NaTlBa₂Br₆ (R3) by r²SCAN+rVV10 → volume per atom 38.6 Å3/atom
Ba2GdZrO6 (C2/m) by r²SCAN → volume per atom 15.9 Å3/atom
CeOI (P4/nmm) by r²SCAN+rVV10 → volume per atom 25.6 Å3/atom
Nb₂RhAu (P4/mmm) by r²SCAN → volume per atom 16.5 Å3/atom
Li₅Mn₃(PO₄)₄ (Pm) by r²SCAN+U → volume per atom 10.3 Å3/atom
CsClO₂ (Cmcm) by r²SCAN → volume per atom 23.1 Å3/atom
KLiSO₄ (Pna2₁) by r²SCAN → volume per atom 13.9 Å3/atom [measured: KLiSO4 (P63): volume 14.12 Å³/atom (diffraction)]
Mg₂RuSn (P6₃/mmc) by r²SCAN → volume per atom 19.3 Å3/atom
TiNbO₄ (P1̄) by r²SCAN+U → volume per atom 11.3 Å3/atom
CsLiTiO3 (Cmcm) by r²SCAN → volume per atom 16.9 Å3/atom
C₁₄H₁₈CdO₁₂S₂ (P1̄) by r²SCAN+rVV10 → volume per atom 9.3 Å3/atom [measured: volume 9.94 Å³/atom (295 K, diffraction)]
Fe8Co2Rh (C2/m) by r²SCAN → volume per atom 11.9 Å3/atom